* rock-salt rubidium chloride(001) surface, 6.5 Å thin film: PBE+D3(BJ) (remark: doubtful: it includes the strain energy of another functional's geometry) surface energy σ 0.2 J/m2
* CoNi$_{2}$Si$_{6}$ (cobalt nickel silicide) in I4/mmm, no. 139, (100) surface plane, 7.6 Å thin film: GGA-PBE average DOS within approximately ±0.2 eV of the Fermi level 0.266 states/eV per atom
* TiNiSi$_{4}$ (titanium nickel silicide) in R-3m, no. 166, (11-20) surface plane, 7.3 Å thin film: GGA-PBEsol ⟨d$_{NN}$⟩ 2.326 Å, slab thickness between the outermost nuclei 5.518 Å, shortest interatomic distance 2.262 Å
* Zr$_{3}$NbC$_{4}$ (zirconium niobium carbide) in R-3m, no. 166, neutral V$_\text{C}$ (next to 6 Zr), 32-atom supercell: GGA-PBE average DOS within approximately ±0.4 eV of the Fermi level 0.270 states/eV per atom
* hafnium diselenide(001) surface in P2$_{1}$/c, no. 14, 9.9 Å thin film: HSE06@PBE calculated minimum direct band gap 1.891 eV [experiment: bulk HfSe2 (1T, P-3m1): smallest direct gap = 2.02 eV (reflectivity)]
* Ge1 O4 Si1(010) surface in Cmmm, no. 65, 12.3 Å thin film: PBE0@PBE EA 4.5 eV
* Ge1 Si1 Sn1 in P3m1, no. 156, neutral V$_\text{Si}$ (next to 3 Ge and 1 Sn), pure-element reservoirs, 24-atom supercell: PW91 (remark: doubtful: it includes the strain energy of another functional's geometry) formation energy 1.5 eV
* intermetallic Co$_{2}$Ni(0001) surface in P-3m1, no. 164, 6.0 Å thin film: LDA net spin moment 1.3 μB/atom
* YC$_{6}$ (yttrium carbide) in P6$_{3}$/mmc, no. 194, neutral V$_\text{Y}$, C-rich case, periodic cell with 42 atoms: vdW-DF (remark: doubtful: it includes the strain energy of another functional's geometry) formation energy -0.1 eV
* O8 S1 Se1 Sn2, nanosheet: GGA-PBEsol (remark: doubtful) EA 4.3 eV
* Ge1 Si1 W1 in I4mm, no. 107: GGA-PBE length of lattice vector a 3.287 Å, lattice constant c 8.083 Å, D$_{calc}$ 10.82 g/cc, ⟨d$_{NN}$⟩ 2.649 Å, shortest interatomic distance 2.647 Å
* NaSb (sodium antimonide) in P2$_{1}$/c, no. 14, (001) surface plane, 5.6 Å thin film: HSE06@PBE EA 2.3 eV
* WMoS2Se2 in Cm: LDA harmonic average of the effective mass of holes over crystal directions 0.872 m₀
* C1 Ge7 in P-43m, no. 215: MACE-MPA-0 (machine-learned potential) atomic volume 20 Å³ per atom
* face-centered cubic palladium: SevenNet-0 (machine-learned potential) bulk elastic modulus 164 GPa [experiment: bulk modulus = 180.8 GPa (300 K)]
* CdZn$_{2}$Te$_{3}$ (cadmium zinc telluride) in P3m1, no. 156, (11-20) surface plane, 4.3 Å thin film: PBE0@PBE calculated band gap 3.8 eV
* HfZrSi$_{2}$ (hafnium zirconium silicide), (010) thin film, film thickness ~11 Å, plane indexed on the ordered lattice, Ti replacing the outermost Zr atoms: r²SCAN net spin moment 0.2 μB/atom
* Bi3SbTe6, Pb substituting for Bi (site 1 of 3) in a sheet, 1 in 6: PET-OMat-S (machine-learned potential) substitution energy 0.0 eV
* AlIn$_{3}$N$_{4}$ (aluminum indium nitride) in P6$_{3}$mc, no. 186: r²SCAN atomic volume 14 Å³ per atom
* Hf2 N5 Ti1 W1 Zr1 in Imm2, no. 44: PET-OMat-S (machine-learned potential) E$_{f}$ -1.4 eV per atom
* Sc5InN6 in C2/m: PET-OMAD-S+D3(BJ) (machine-learned potential) atomic volume 11 Å³ per atom
* ScHf$_{4}$N$_{5}$ (scandium hafnium nitride) in I4/m, no. 87: GGA-PBE length of lattice vector a 7.172 Å, lattice constant c 4.526 Å, D$_{calc}$ 11.83 g/cc, ⟨d$_{NN}$⟩ 2.261 Å, shortest interatomic distance 2.261 Å
* As1 In2 Sb1 in I-42d, no. 122: GGA-PBE average DOS within approximately ±0.4 eV of the Fermi level 0.443 states/eV per atom
* intermetallic Pd$_{6}$ZnHg in P-6m2, no. 187: GGA-PBEsol (remark: doubtful) average DOS within approximately ±0.4 eV of the Fermi level 0.804 states/eV per atom